Simulation summary

## Ca2HgBr6 (C2/m), neutral Hg antisite on the Ca site, 27 atoms/cell
HSE06+D3(BJ) results
theoretical maximum bandgap in the neighbourhood of the Fermi energy: 2.953 eV
theoretical energy separation between the highest filled and lowest empty states: 2.953 eV

## SrGa2Te4 (Cccm)
GGA-PBEsol results
B0: 27 GPa

## BeHgZnTe3 (Imm2)
DFT-LDA results
theoretical band-gap energy: 0.7 eV

## NbMo3C2N2 (P-6m2), neutral N vacancy, 32-atom cell
GGA-PBEsol results
density of electronic states g(E) within roughly 0.4 eV on either side of the Fermi level: 0.331 states/eV per atom

## TiMo3S6Se2 (Pm)
HSEsol results
density of electronic states g(E) within roughly 0.4 eV on either side of the Fermi level: 0.201 states/eV per atom

## Y2ScAlN4 (C2/m), La dopant on an Y site, 1 in every 8 substituted
r2SCAN+SOC results
remark: doubtful: the cells may differ in a second way, such as a distortion that only some of them made, so their differences needn't come from the stated change
theoretical maximum bandgap in the neighbourhood of the Fermi energy: 1.045 eV
theoretical energy separation between the highest filled and lowest empty states: 1.045 eV

## Mg14ZrAl (Amm2)
GGA-PBEsol results
density of electronic states g(E) within roughly 0.4 eV on either side of the Fermi level: 0.474 states/eV per atom

## La2PdZnO6 (R-3)
GGA-PBEsol results
theoretical maximum bandgap in the neighbourhood of the Fermi energy: 1.472 eV
theoretical energy separation between the highest filled and lowest empty states: 1.472 eV

## Pu4O4I3Cl (I4mm)
GGA-PBEsol results
maximum local spin moment: 4.284 Bohr magnetons

## orthorhombic LaGaO3 (Pnma), Y substituting for La, 12.5% Y
N12 results
theoretical maximum bandgap in the neighbourhood of the Fermi energy: 3.795 eV
theoretical energy separation between the highest filled and lowest empty states: 3.795 eV
experiment: undoped LaGaO3 (Pnma): band gap 4.4 eV

## TiNbW4N6 (Pmm2)
r²SCAN results
density of electronic states g(E) within roughly 0.4 eV on either side of the Fermi level: 0.414 states/eV per atom

## FeCo5Ni2 (I4/mmm), (100)-oriented surface, 6.9 Å thick film
EAM (force field) results
surface energy: 2.0 J/m^2

## TlTaSe3 (Pnma), (001)-oriented surface, 22.1 Å thick film
GGA-PBEsol results
ionization potential (IP): 5.0 eV

## TiGaF6 (R-3)
r2SCAN-L results
density of electronic states g(E) within roughly 0.4 eV on either side of the Fermi level: 0.370 states/eV per atom
spin polarization near EF: 99.93 %
maximum local spin moment: 0.900 Bohr magnetons

## Mg2ScPd (F-43m)
r²SCAN results
ΔEf: -0.4 eV atom⁻¹

## NiAgCu3 (R3m), (11-20)-oriented surface, 3.9 Å thick film
PBEsol+DMFT results
maximum dynamically screened moment of a d shell in the paramagnetic state: 0.640 Bohr magnetons
maximum short-time (τ = 0) d-shell moment: 1.019 Bohr magnetons
mass enhancement m*/m: 2.591

## LaNiCuSi2 (P4/nmm), (100)-oriented surface, 4.1 Å thick film
GGA-PBEsol results
work function Φ: 3.0 eV

## open-framework Si (Si24) (Cmcm), substitutional Co atom (site 1 of 3), 1 in every 60 substituted
r2SCAN+rVV10 results
net spin magnetic moment per cell: 1 Bohr magnetons
maximum local spin moment: 0.954 Bohr magnetons

## Mg2Zn2Se3Te (Cm), (010)-oriented surface, 4.2 Å thick film
HISS results
electron affinity (EA): 2.9 eV

## BaNb2O6 (Pbam), Pb dopant on a Nb site, 25% Pb doping
r2SCAN+rVV10 results
theoretical maximum bandgap in the neighbourhood of the Fermi energy: 1.504 eV
theoretical energy separation between the highest filled and lowest empty states: 0.000 eV
experiment: undoped BaNb2O6 (C2221): band gap 3.84 eV (powder, diffuse reflectance)

## CaPtAs (P-6m2)
GGA-PBEsol results
remark: doubtful
density of electronic states g(E) within roughly 0.4 eV on either side of the Fermi level: 0.430 states/eV per atom

## YPd2Au8 (C2/m), (100)-oriented surface, 14.4 Å thick film
PET-OMAD-S (machine-learned potential) results
surface energy: 1.3 J/m^2

## HfZr2MoC4 (C2/m), (010)-oriented surface, 4.8 Å thick film
GGA-PBEsol results
density of electronic states g(E) within roughly 0.2 eV on either side of the Fermi level: 0.424 states/eV per atom

## MnZnGa2 (P4/mmm)
GGA-PBEsol results
density of electronic states g(E) within roughly 0.4 eV on either side of the Fermi level: 0.344 states/eV per atom
maximum local spin moment: 2.939 Bohr magnetons

## ScTi3Co4Ni4 (Cm)
r²SCAN results
remark: doubtful
ΔEf: -0.3 eV atom⁻¹

## Cd2ZnSeTe2 (I-4m2)
HSEsol results
theoretical minimum direct energy gap: 1.367 eV

## LaYSc2Cu4O8 (C2/m)
HSE results
remark: doubtful: it includes the strain energy of another functional's geometry
excess enthalpy over a mechanical mixture of P-3m1 YScCu2O4 and P-3m1 LaScCu2O4: 1.220 meV atom⁻¹

## Ca4AgPd3Zn2 (C2)
optB88-vdW results
remark: doubtful: it includes the strain energy of another functional's geometry
ΔEf: -0.7 eV atom⁻¹

## FeRh4Si2 (R-3m), Cr dopant on a Fe site, 1 in every 4 substituted
GGA-PBEsol results
density of electronic states g(E) within roughly 0.4 eV on either side of the Fermi level: 0.561 states/eV per atom
spin polarization near EF: -9.56 %
net spin magnetic moment per cell: 14.42 Bohr magnetons
maximum local spin moment: 3.056 Bohr magnetons

## Hf3Zr2N4 (C2/m), (110)-oriented surface, 9.0 Å thick film
GGA-PBEsol results
surface energy: 2.8 J/m^2

## Hf2Cu2Ga (P4/mbm), neutral Cu interstitial, 30-atom cell, from the pure elements
HSE results
remark: doubtful: it includes the strain energy of another functional's geometry
formation energy E_f: 1.0 eV

## MgLaCoAl2 (P4/mmm), Pt substituting for Co, 1 in 8
BEEF-vdW results
remark: doubtful: it includes the strain energy of another functional's geometry
substitution energy: -0.9 eV